Computed values

Within PET-MAD-S 1.6 (machine-learned potential), the neutral In self-interstitial (In_{i}) in monoclinic ordered In0.875Al0.125N in Cm, #8 (32-atom supercell, elemental reference states) is found to have a formation energy E_f of 6.19 eV. Within PBEsol+D3(BJ), a wurtzite gallium monophosphide(11-20) slab (3.9 Å thick film) is found to have an E_vac − E_CBM of 3.93 eV. When GaP (cubic, F-43m) is measured, the electron affinity is 4 eV. a trigonal beryllium cadmium zinc selenide BeCdZnSe3(11-20) slab in P3m1, #156 (7.9 Å thick film) was studied in HSE06@PBE, where its calculated direct band gap equals 2.850 eV. Within PBEsol, a rhombohedral ordered Hf0.5Zr0.5(10-10) slab in R-3m, #166 (3.6 Å thick film) is found to have a work function Φ of 3.92 eV. Within PET-OMat-S (machine-learned potential), the (11-20) surface of CSi3 in R3m (5.1 Å film) is found to have a surface energy σ of 1.07 J m⁻². Within SCAN, a monoclinic lithium scandium bismuth sulfide Li2ScBiS4(010) slab in C2/m, #12 (5.7 Å thick film) is found to have an ionization potential (IP) of 5.24 eV. Within AM05, an elemental silicon(001) slab (15.0 Å thick hydrogen-passivated film) is found to have an ionization potential (IP) of 4.81 eV. LaZrBr2 in R3m was studied in PBE+D3(BJ), where its lattice constant a equals 3.689 angstrom, its cell parameter along the c axis equals 29.36 angstrom, its mass density equals 5.616 g/cm^3, its average nearest-neighbor distance ⟨d_NN⟩ equals 2.912 angstrom and its average interlayer spacing equals 9.785 angstrom. A sheet of Hf3S5Se in Cm (2 layers) was studied in HSE06@PBE, where its calculated direct band gap equals 1.913 eV. In experiments on bulk Hf3S5Se (alloy, P-3m1), the band gap is 1.73 eV (300 K, optical absorption edge). Within PBE, a trigonal hafnium titanium vanadium nitride HfTiVN3(11-20) slab in P3m1, #156 (9.2 Å thick film) (remark: doubtful) is found to have a work function Φ of 3.25 eV. a B1 scandium(III) nitride(001) slab (20.3 Å thick film) was studied in PBE, where its work function Φ equals 3.59 eV. The (10-10) surface of wurtzite GaAs in P63mc (3.5 Å film) was studied in PBEsol, where its average nearest-neighbor distance ⟨d_NN⟩ equals 2.425 angstrom, its slab thickness d between the centres of the outermost atoms equals 1.837 angstrom and its minimum interatomic distance equals 2.425 angstrom. A neutral Mg vacancy (VMg) in B2 MgLu in Pm-3m, #221 (in the magnesium-rich limit, using a cell of 32 atoms) was studied in PET-MAD-S 1.6 (machine-learned potential), where its formation energy E_f equals 1.61 eV. Within PBE, an orthorhombic titanium palladium silicide TiPdSi2(100) slab in Pmn21, #31 (5.9 Å thick film) is found to have an electronic density of states near the Fermi level (within about 0.2 eV) of 0.661 states/eV per atom. The (10-11) face of rhombohedral Ag4Al intermetallic in R-3m, #166 (10.0 Å thick film) was studied in r²SCAN, where its electronic density of states near the Fermi level (within about 0.2 eV) equals 0.285 states/eV per atom. A (11-20) surface slab of ordered In0.5Ga0.5N (ca. 8 Å thick, in the ordered crystal's own setting, outermost In sites occupied by Sb) was studied in PBE, where its E_vac − E_CBM equals 3.58 eV. corundum-type dititanium trioxide in R-3c, #167 was studied in SevenNet-0 (machine-learned potential), where its ΔH_f equals -2.93 eV per atom. In the lab, it shows a formation enthalpy of -1521 kJ/mol, or -3.153 eV/atom (trigonal, 298 K). Within revPBE+D3, a trigonal Ga2InAsSb2(11-20) slab in P3m1, #156 (6.5 Å thick film) is found to have an ionization potential (IP) of 4.51 eV. Within PBE, cubic ordered Ta0.25Nb0.75 in Fm-3m, #225 is found to have an electronic density of states near the Fermi level (within about 0.4 eV) of 1.392 states/eV per atom. Within PBEsol, tetragonal MnFe intermetallic in P4/mmm, #123 (remark: doubtful) is found to have a lattice constant a of 2.434 angstrom, a cell parameter along the c axis of 3.444 angstrom, a mass density of 9.017 g/cm^3, an average nearest-neighbor distance ⟨d_NN⟩ of 2.434 angstrom and a minimum interatomic distance of 2.434 angstrom. hexagonal LaYH6O6 in P-6, #174 was studied in MACE-MPA-0 (machine-learned potential), where its ΔH_f equals -2.10 eV per atom. The (100) surface of GaScO3 in C2/m (12.7 Å film) was studied in PBE, where its E_vac − E_CBM equals 3.04 eV. Within SevenNet-0 (machine-learned potential), a neutral H interstitial (H_{i}) in rhombohedral ordered Ga0.5Al1.5O3 in R3, #146 (40-atom supercell, elemental reference states) is found to have a formation energy E_f of 1.67 eV. A Zr-for-Ti substitution (ZrTi) in Cu3Au-type TiZn3 (25% Zr-doped) was studied in LDA, where its electronic density of states near the Fermi level (within about 0.4 eV) equals 0.700 states/eV per atom.